Compound  Symmetry  Functional  Remark  Volume per atom [Å^3/atom]  experiment
rhombohedral AlInS3  R3c  WC  -  19.6  -
B2 LaMg  -  PBE  -  31.2  volume 31.29 Å³/atom (diffraction)
orthorhombic B5N2P3  Imm2  PET-OMat-S+D3(BJ) (machine-learned potential)  -  9.0  -
rhombohedral SnPbCGe  R3m  PBEsol  -  22.1  -
tetragonal ordered Sn0.5Si0.5C  I-42d  PET-OMat-S (machine-learned potential)  -  13.1  -
Li2SiO3  Cmc21  MACE-MPA-0 (machine-learned potential)  -  10.2  volume 9.83 Å³/atom (298 K, diffraction)
rhombohedral Mg  R-3m  PET-OMAD-S (machine-learned potential)  -  22.4  Mg (P63/mmc): volume 23.24 Å³/atom (diffraction)
rhombohedral BaTiO3  R3m  rigid-ion Morse (force field)  doubtful: this method may have relaxed the cell to another structure than the given one  12.8  volume 12.85 Å³/atom (diffraction)
TiRuGe2O8  Imm2  PBE  -  10.3  -
cubic Cu2AgSn  Fm-3m  r2SCAN  -  15.6  -
PtTe  R-3m  PET-MAD-S 1.6 (machine-learned potential)  -  23.6  volume 22.65 Å³/atom (diffraction)
monoclinic ordered Sb2SeS0.5Te1.5  C2/m  SevenNet-l3i5 (machine-learned potential)  -  31.3  -
tetragonal Si2GeC  P-4m2  SCAN  -  15.1  -
monoclinic CaAsP2  C2/m  PET-OMAD-S (machine-learned potential)  -  20.3  -
SnGeSi2O8  Immm  MACE-MPA-0 (machine-learned potential)  -  9.6  -
fcc Ru  -  PBE  -  13.8  Ru (P63/mmc): volume 13.55 Å³/atom (diffraction)